SevenNet-l3i5 (machine-learned potential) run on BaSrSc4O8 [P-31m] finished: formation energy = -3.2 eV per atom
PET-OMAD-S+D3(BJ) (machine-learned potential) run on C20H10N2 [P-1, no. 2], under an applied pressure of 6 GPa finished: lowest optical phonon at the zone centre (negative if imaginary) = 66.99 cm⁻¹
DFT-HSE06 run on S5SeTeZn7 [R3m, no. 160], [0001] axis strained uniaxially by +1% finished: volume = 22 Å³ per atom
DFT-r2SCAN run on C40 Si2Ta finished: lattice constant a = 4.783 Å, lattice constant c = 6.555 Å, density = 9.094 g/cm³, mean distance to the nearest neighbour = 2.567 Å; vs observed: a = 4.78, c = 6.56 Å (C40), density 9.1 g/cm³ (C40)
DFT-PBEsol run on As5SY6 [C2/m, no. 12], (001) biaxial strain, ε = +1% finished: density of states within about 0.4 eV of the Fermi level = 0.169 states/eV per atom, energy relative to the unstrained cell = 1.955 meV/atom, mean in-plane stress, positive in tension = 1.475 GPa
DFT-PBEsol run on 6H-ZnS [P63mc] finished: volume = 19 Å³ per atom; vs observed: ZnS (8-layer polytype, P63mc): volume 19.71 Å³/atom (diffraction)
r2SCAN+rVV10 run on Mo2SSe3 [Pm, no. 6] finished: mean distance from the Mo site to its 6 nearest neighbours = 2.536 Å
vdW-DF2 run on Ag3FrS2 [P-3m1, no. 164] (remark: doubtful: it relaxed to a cell whose proportions differ from the given one's by over 8%) finished: bulk modulus = 11 GPa
MACE-MPA-0+D3(BJ) (machine-learned potential) run on Al7As2P5 [I-4m2, no. 119] finished: elastic constant C44 = 59.33 GPa, Poisson's ratio (Hill average) = 0.317, Vickers hardness (empirical estimate) = 6.276 GPa, longitudinal speed of sound in a polycrystal = 7.422 km/s, transverse speed of sound in a polycrystal = 3.845 km/s, elastic Debye temperature = 465.8 K
SCAN run on TaTiW2 [Fm-3m, no. 225] finished: density of states within about 0.2 eV of the Fermi level = 1.169 states/eV per atom, mean Fermi velocity = 5.328 10⁵ m/s
DFT-r2SCAN run on Ca2Ga2O5 [Ima2], +2.4% uniaxial strain along [010], other dimensions held finished: theoretical band gap = 2.6 eV
r2SCAN+rVV10 run on ZnGaAlS4 [I-4] finished: electron effective mass = 0.28 electron masses